Calculated properties

Formula, Space group, Case, experiment, Method, Remark, Result
Sr3Cd2O5, Immm, -, -, PBEsol+D3(BJ), -, electronic density of states near the Fermi level (within about 0.2 eV) 0.099 states/eV per atom
Ti3NiS6, "R-3, no. 148", +1.6% biaxial (0001) strain at constant perpendicular cell length, -, BEEF-vdW, -, electronic density of states near the Fermi level (within about 0.2 eV) 0.408 states/eV per atom; strain-induced change in total energy 4.481 meV per atom; average of the two in-plane principal stresses (tension taken as positive) 2.789 GPa
EuMg5, P6/mmm, -, EuMg5 (P63/mmc): volume = 28.07 Å³/atom (diffraction), SevenNet-l3i5 (machine-learned potential), -, atomic volume 27.0 Å3/atom
HoSeH, "P-6m2, no. 187", -, -, GGA-PBEsol, not the ground state, E_f -1.41 eV/atom
μ-Nb6Co7, -, -, -, MS1, -, electronic density of states near the Fermi level (within about 0.4 eV) 0.881 states/eV per atom; DOS spin polarization near E_F 12.20 %; maximum spin magnetic moment on a single atom 1.646 Bohr magnetons
1T-Nb2CS2, P-3m1, -, "Nb2CS2 (MXene): band gap = 0 eV (a metal, no gap)", BEEF-vdW, -, computed E_g 0.00 eV
RbCrS2O8, "P-3, no. 147", -, -, GGA-PBEsol, doubtful, harmonic average of the effective mass of holes over crystal directions 8.809 m_e
LaKSeTe, "R3m, no. 160", -, -, BLYP, -, computed lowest direct bandgap 2.375 eV
KHf3O2, Immm, -, -, r²SCAN, -, crystal density 9.539 g/cm^3; average nearest-neighbor distance 2.173 angstrom; unit-cell edge length a 7.389 angstrom; unit cell dimension b 7.408 angstrom; c lattice constant 7.716 angstrom; average K-site bond length (3 nearest neighbors) 2.564 angstrom
Sr2ScTaO6, "P4/mmm, no. 123", -, -, SevenNet-0 (machine-learned potential), -, isotropic shear modulus μ (Hill approximation) 82.38 GPa; VRH Young's modulus 208.8 GPa; C11 312.4 GPa; C12 78.14 GPa; C13 74.68 GPa; C33 269.0 GPa
BaSr3Pt4Te4, "C2/m, no. 12", [010] axis strained uniaxially by -1%, -, HSE, -, strain-induced change in total energy 0.897 meV per atom; uniaxial stress (tension positive) -0.792 GPa
C12H30I4N2, "C2/m, no. 12", under 1.5 GPa, -, WC, doubtful, harmonic average of the effective mass of holes over crystal directions 5.309 m_e